CsCl-type AlRu, -0.75% (110) biaxial strain by DFT (LDA) => lowest optical phonon at the zone centre (negative if imaginary) 323.8 cm⁻¹
orthorhombic GaIn2Co3Sc6 (space group Cmmm) by DFT-r2SCAN (remark: doubtful) => formation energy -0.5 eV/atom
tetragonal In2Ni3PdZr2 (space group P-4m2) by DFT-PBEsol => resistivity at 300 K 65 μΩ cm
rhombohedral Ti3N (space group R-3c) by MACE-MPA-0 (machine-learned potential) => formation energy -1.0 eV/atom
cubic PdRuSi2 (space group Fm-3m) by MACE-MPA-0 (machine-learned potential) => bulk modulus 222 GPa
orthorhombic Al4Sb3Se (space group Pmm2) by DFT-r2SCAN (remark: without LO-TO splitting) => highest zone-center phonon 326 cm-1
hexagonal Nb4C2PS (space group P-6m2) by SevenNet-l3i5 (machine-learned potential) (remark: without LO-TO splitting) => highest zone-center phonon 502 cm-1
tetragonal Sr2LiNSe (space group P4/mmm) by DFT-PBEsol => bulk modulus 55 GPa
monoclinic Al4Ga2PNAs4 (space group Cm), shear strain of +1.5% between the [001] and [010] directions by DFT-PBEsol => lowest optical phonon at the zone centre (negative if imaginary) 73.21 cm⁻¹
AlPS2Se2 (space group P1) by DFT-PBEsol => volume 24 Å³/atom
Fe5Ga (space group Cmmm), +1.6% biaxial strain in the (001) plane, other dimensions held by MS-PBEl => magnetic moment 2.1 μB/atom
hexagonal NaGeN (space group P6_3mc) by DFT-HSE06 => formation energy -0.2 eV/atom
zinc-blende CdTe (space group F-43m), +1% uniaxial strain along [111] by PET-MAD-S 1.6 (machine-learned potential) => volume 35 Å³/atom [measured: unstrained CdTe (F-43m): volume = 34.01 Å³/atom (diffraction)]
tetragonal TaRb2FrO4 (space group I-42m) by HISS => computed band gap 5.5 eV
γ-FeSi2, -0.5% (111) biaxial strain by DFT (LDA) => lowest optical phonon at the zone centre (negative if imaginary) 314.1 cm⁻¹
triclinic AlGaIn2Sb3As (space group P1), +2% (001) biaxial strain by DFT-r2SCAN => longest distance from Al to its first shell of neighbours 2.703 Å, strain normal to the (001) plane -2.015 %
In4GaNAs4 (space group I-4) by DFT-HSE06 => computed band gap 0.3 eV
BiSeO (space group I4/mmm) by DFT-PBEsol => formation energy -0.8 eV/atom
monoclinic Al2Cs2As2S (space group C2/m), at 6 GPa by B3LYP (remark: without LO-TO splitting) => highest zone-center phonon 455 cm-1
tetragonal Ga2STe2 (space group I4_1md), in the In2STe2 lattice by DFT-HSE06 => computed band gap 1.2 eV
tetragonal Mo3Hf (space group P4/mmm) by PET-OMAD-S (machine-learned potential) => lowest optical phonon at the zone centre (negative if imaginary) 146.7 cm⁻¹
zinc-blende AlP (space group F-43m), +4.5% shear strain between [110] and [001] by DFT-r2SCAN => lowest optical phonon at the zone centre (negative if imaginary) 432.0 cm⁻¹, mean electronic relative permittivity 7.353, long-wavelength refractive index (mean over directions) 2.712 [measured: unstrained AlP (F-43m): electronic permittivity = 7.54; unstrained AlP (zincblende, F-43m): refractive index = 3.027 (300 K)]
trigonal InGaAsBi (space group P3m1), in the InGaPBi lattice by DFT-PBEsol (remark: without LO-TO splitting) => highest zone-center phonon 249 cm-1
monoclinic Ca6SeS4 (space group C2/m) by DFT-r2SCAN => highest zone-centre vibration of the computed cell 263.8 cm⁻¹, energy of mixing from Ca6S5 and Ca6Se5 in the C2/m structure 4.116 meV/atom